Simulation summary

Task: estimate the PBE result for Ga2NSb (P3m1).
Answer: crystal density 5.785 g/cm^3, average distance from each atom to its closest neighbor 2.176 angstrom, unit-cell edge length a 3.666 angstrom, lattice parameter c 6.787 angstrom and average distance from the N site to its 4 nearest neighbors 2.113 angstrom

Q: What does PBEsol give for alpha-sodium cobalt oxide (-1.5% [0001] uniaxial strain)?
A: The frequency of the lowest Γ-point optical mode (negative values denote imaginary frequencies) is 207.3 cm⁻¹.

Q: What does PBEsol give for AlGa3P2Sb2 (Pmm2, #25) (remark: doubtful: the gap is so narrow that the bands may be inverted)?
A: The hole conductivity effective mass (directional harmonic mean) is 0.094 m₀.

Task: estimate the r2SCAN result for a two-dimensional crystal of Al4Se3S (remark: doubtful).
Answer: hole conductivity effective mass (directional harmonic mean) 2.248 m₀

Q: What does PBEsol give for PtSi (platinum silicide) (P213, #198)?
A: The density of states within about 0.2 eV of the Fermi energy is 0.229 states/eV per atom.

Task: estimate the r2SCAN0 result for GaPO4 (gallium phosphate) (I-4, #82).
Answer: theoretical minimum direct band gap 8.170 eV
Experiment gives GaPO4 (P3121) a band gap of 7.1 eV.

Task: estimate the PET-OMat-S (machine-learned potential) result for Ni3Lu2Si5 (Ibam, #72).
Answer: V/N 15 Å3/atom

Q: What does PBEsol give for a two-dimensional crystal of GaInS2 (uniaxially strained by +1% along a shortest lattice vector, transverse dimensions unchanged)?
A: The theoretical minimum direct band gap is 1.796 eV.

Task: estimate the SevenNet-0+D3(BJ) (machine-learned potential) result for VTi2HfO8 (Cm, #8) (biaxial ε∥ = +3%, (001) plane).
Answer: strain-induced change in total energy 18.41 meV/atom and mean in-plane stress σ∥ (positive = tensile) 7.494 GPa

Task: estimate the r2SCAN+rVV10 result for WZrHf2N4 (P2/m, #10).
Answer: density of states within about 0.2 eV of the Fermi energy 0.267 states/eV per atom

Task: estimate the PBEsol result for VNbN2 (Pmma, #51).
Answer: crystal density 7.529 g/cm^3 and average distance from each atom to its closest neighbor 2.117 angstrom

Task: estimate the PBE result for Zn2Ti (Fd-3m, #227) (R32 starting configuration).
Answer: density of states within about 0.4 eV of the Fermi energy 0.678 states/eV per atom, spin polarisation of the electronic states near the Fermi level -12.81 % and max. atomic spin moment ms 0.689 μ_B

Q: What does PBE+D3(BJ) give for NbW2VS8 (P3m1, #156) (biaxial ε∥ = +2.25%, (0001) plane)?
A: The unit-cell edge length a is 3.259 angstrom, the lattice parameter c is 23.69 angstrom, the crystal density is 5.854 g/cm^3, the average distance from each atom to its closest neighbor is 2.422 angstrom, the minimum first-shell coordination distance d_min of V is 2.374 angstrom and the longest center-to-vertex distance in the V coordination polyhedron is 2.380 angstrom.

Q: What does PBE give for MoWV2Te8 (P3m1, #156) (under biaxial strain of +1% in the (0001) plane, other dimensions fixed)?
A: The density of states within about 0.4 eV of the Fermi energy is 0.291 states/eV per atom, the spin polarisation of the electronic states near the Fermi level is -11.33 % and the max. atomic spin moment ms is 1.267 μ_B.

Q: What does PET-OMAD-S+D3(BJ) (machine-learned potential) give for Ga4Se3S (P3m1)?
A: The V/N is 22 Å3/atom.

Task: estimate the r2SCAN result for Ga2BiN3 (Cm, #8).
Answer: electron effective mass m* 0.52 m₀